* CoGa2Ni5 (space group I4/mmm): SevenNet-l3i5 (machine-learned potential) volume 11.5 Å³ per atom
* AlCu2IrSc4 (space group R-3m): PET-MAD-S 1.6 (machine-learned potential) volume 17.6 Å³ per atom
* Pb2Ca2SbBiS (space group I4mm): rSCAN volume 32.4 Å³ per atom
* NbPRu (space group Pnma): DFT (r2SCAN) volume 14.1 Å³ per atom
* Fe4Ni3Pt3Cu2 (space group I4/mmm): SevenNet-0 (machine-learned potential) (remark: doubtful: it relaxed to a cell whose proportions differ from the given one's by over 8%) volume 12.7 Å³ per atom
* CuS2Y (space group P2_12_12_1): DFT (PBEsol) volume 19.2 Å³ per atom; vs measured: CuS2Y (Pnma): volume = 21.06 Å³/atom (diffraction)
* La2Pt6Zn (space group P-3m1): DFT (PBEsol) volume 18.4 Å³ per atom
* HfTe (space group P-6m2): PET-OMat-S (machine-learned potential) volume 23.6 Å³ per atom